DFT results

| Compound | Space group | System | Theory | Remark | Result | experimental value |
|---|---|---|---|---|---|---|
| Nb2In | I4/mmm | - | DFT-PBEsol | - | Debye temperature ΘD from the average sound velocity 344.3 K | - |
| Rb4In4As3P | P1 | - | MACE-MPA-0 (machine-learned potential) | - | formation energy per atom -0.39 eV per atom | - |
| C10H4Cl5NO2S | P-1 | -1% uniaxial strain along [001] | r2SCAN+D3(BJ) | - | maximum first-shell S–neighbour separation r_max 1.775 Å; average strain perpendicular to the loading direction 0.405 % | - |
| Ir3Pd2Cu | P-3m1 | at 3 GPa | mBEEF | - | density of states N(E) averaged over approximately EF ± 0.2 eV 1.177 states/eV per atom | - |
| InS | Pnnm | +1.5% uniaxial strain along [001] | r2SCAN50 | - | calculated smallest valence-to-conduction band gap at the same k-point 4.861 eV | unstrained InS (Pnnm): smallest direct gap = 2.44 eV (single crystal, 300 K, optical measurements) |
| Sc2NiB4 | Ibam | - | DFT (r2SCAN) | - | formation energy per atom -0.08 eV per atom | - |
| KRuO3 | R-3 | - | hybrid DFT (HSE06) | - | calculated bandgap 0.00 eV | - |
| CdSnP2 | Amm2 | - | SevenNet-0 (machine-learned potential) | - | transverse sound velocity vt of the polycrystalline aggregate 1.671 km/s; Debye temperature ΘD from the average sound velocity 188.4 K | CdSnP2 (chalcopyrite, I-42d): Debye temperature = 264 K |
| B6NSb5 | Pmm2 | - | DFT-PBEsol | - | wavenumber of the lowest-lying optical phonon at the Brillouin zone centre (negative if imaginary) -519.1 cm-1 | - |
| face-centered cubic Ti | - | - | DFT-PBEsol | - | density of states N(E) averaged over approximately EF ± 0.2 eV 1.653 states/eV per atom; average vF 3.545 10⁵ m/s; Voigt–Reuss–Hill shear modulus 37.11 GPa; VRH Young's modulus 100.5 GPa; Poisson's ratio (Voigt–Reuss–Hill average) 0.354; speed of sound (longitudinal, polycrystalline) 5.867 km/s | Ti (P63/mmc): Poisson's ratio = 0.34 (>99% purity), longitudinal speed of sound = 6260 m/s (293 K); Ti (hcp, P63/mmc): Young's modulus = 110 GPa; Ti (α (hcp), P63/mmc): shear modulus = 44 GPa (293 K) |
| Au2CdGeS3Se | Cm | - | BLYP | - | calculated bandgap 0.39 eV | - |
| Cu4NiSi2S7 | C2 | at 1.5 GPa | DFT (r2SCAN) | - | maximum first-shell Ni–neighbour separation r_max 2.263 Å; change in cell volume -1.638 % | - |
| Mo3ReSe4Te4 | Pm | +1% uniaxial strain along [010] | DFT (LDA) | - | density of states N(E) averaged over approximately EF ± 0.4 eV 0.309 states/eV per atom | - |
| VReFe4 | F-43m | -2% biaxial strain in the (001) plane | DFT-PBEsol | - | density of states N(E) averaged over approximately EF ± 0.2 eV 1.310 states/eV per atom; near-EF spin polarization 23.39 %; largest local magnetic moment (spin contribution) 0.948 Bohr magnetons; magnetocrystalline anisotropy energy (positive for an easy axis) 0.016 meV atom⁻¹; volumetric magnetocrystalline anisotropy Kmc (positive for easy axis, negative for easy plane) 0.238 MJ/m³; orbital magnetic moment μL of the most magnetic species 0.029 Bohr magnetons | - |
| In2PAs | P3m1 | - | PBEsol+D3 | - | volume 26.1 Å3/atom | - |
| Zn3HgSe2Te2 | Amm2 | - | AM05 | doubtful: it includes the strain energy of another functional's geometry | formation energy per atom -0.35 eV per atom | - |
| Co2Pt3Ni2 | I4mm | +1.2% uniaxial strain along [110] | DFT (r2SCAN) | - | net magnetization 0.93 μB per atom | - |
| GaAlNBi | P3m1 | - | RPA@r2SCAN | - | formation energy per atom -0.11 eV per atom | - |
| BaCaCuZn4Ge3 | P-4m2 | - | DFT (r2SCAN) | - | calculated bandgap 0.00 eV | - |
| In5Al2As3Sb4 | R3m | - | DFT-PBEsol | - | formation energy per atom -0.13 eV per atom | - |
| In2ZrCl6 | P-3m1 | - | hybrid DFT (HSE06) | - | calculated smallest valence-to-conduction band gap at the same k-point 3.831 eV | - |
| NbAg3 | P4/nmm | -1.5% uniaxial strain along [001] | r2SCAN+rVV10 | - | volume 17.2 Å3/atom | - |
| Rh3CuAl4 | P4/mmm | - | SevenNet-0 (machine-learned potential) | without LO-TO splitting | ω_max(Γ) 355 cm-1 | - |
| WNi4Al | F-43m | - | DFT-PBEsol | - | C44 116.9 GPa; Poisson's ratio (Voigt–Reuss–Hill average) 0.322; speed of sound (longitudinal, polycrystalline) 5.921 km/s; transverse sound velocity vt of the polycrystalline aggregate 3.035 km/s; Debye temperature ΘD from the average sound velocity 445.2 K | - |